| crystal | space group | system | experiment | functional | volume [Å³/atom] |
|---|---|---|---|---|---|
| N3NbTiV | Imm2, orthorhombic | +1.5% uniaxial deformation along [100] | - | SevenNet-l3i5 (machine-learned potential) | 9.8 |
| ordered Cd0.25Zn0.75O | Cm, monoclinic | - | - | SevenNet-l3i5 (machine-learned potential) | 13.5 |
| Cs2PdC2 | P-3m1 | at 0.5 GPa | Cs2PdC2 (P-3m1) at ambient pressure: volume = 29.02 Å³/atom (diffraction) | PET-OMat-S (machine-learned potential) | 29.8 |
| rock-salt AsGa | Fm-3m, cubic | - | AsGa (F-43m): volume = 22.59 Å³/atom (diffraction) | SCAN | 18.8 |
| O6Sn2TiZr | R3m, rhombohedral | - | - | r2SCAN meta-GGA | 13.6 |
| wurtzite AsIn | P6_3mc, hexagonal | (0001) biaxial strain, ε = +1% | unstrained AsIn (F-43m): volume = 27.79 Å³/atom (diffraction) | DFT (PBE) | 30.1 |
| Al7Pt3 | Im-3m, cubic | (110) biaxial strain, ε = -3% | - | DFT-LDA | 15.8 |
| Co3Ta | P6_3/mmc, hexagonal | at a pressure of 5 GPa | Co3Ta (Pm-3m) at ambient pressure: volume = 12.36 Å³/atom (diffraction) | DFT (PBEsol) | 11.3 |
| rock-salt BrCs | Fm-3m, cubic | - | - | WC | 46.3 |
| Cu2Ti3TeP6O24 | R3 | +1.5% biaxial strain in the (0001) plane | - | PET-MAD-S 1.6+D3(BJ) (machine-learned potential) | 12.8 |
| α-SeSn | Pnma, orthorhombic | - | SeSn (Fm-3m): volume = 27.27 Å³/atom (diffraction) | DFT-LDA | 25.5 |
| In2N5Y3 | R-3m, rhombohedral | - | - | DFT (PBE) | 14.0 |
| GaIn3SSe3 | P3m1, trigonal | - | - | vdW-DF-cx | 27.5 |
| Mg2O4SnZn | I4mm, tetragonal | - | - | r2SCAN meta-GGA | 11.6 |
| ordered Mg0.4Zn0.6O | R3m, rhombohedral | at a pressure of 2 GPa | - | DFT (PBE) | 12.1 |
| AuCu | Amm2, orthorhombic | - | AuCu (P4/mmm): volume = 14.39 Å³/atom (diffraction) | DFT (PBE) | 15.9 |
| Hg4S5Se3Zn4 | Cm, monoclinic | +2% uniaxial deformation along [100] | - | MACE-MPA-0 (machine-learned potential) | 24.9 |
| Hf2O6PbSn | Amm2, orthorhombic | - | - | DFT (PBE) | 14.7 |
| Fe6Ge2Pr3 | Im-3m, cubic | - | - | DFT (PBE) | 17.2 |
| La2Ni3Si6 | Cmcm, orthorhombic | - | - | DFT (PBE) | 17.5 |
| CdF6PbRb2 | P4/mmm, tetragonal | - | - | DFT (PBEsol) | 19.5 |
| ordered CdSe0.5Te0.5 | P-4m2, tetragonal | - | - | DFT-LDA | 30.5 |
| Si-I | - | - | volume = 20.02 Å³/atom (298 K, diffraction) | DFT-LDA | 20.0 |
| HfMoPb2S4 | P-6m2 | +4.5% uniaxial strain along [1-100] | - | optB88-vdW | 23.6 |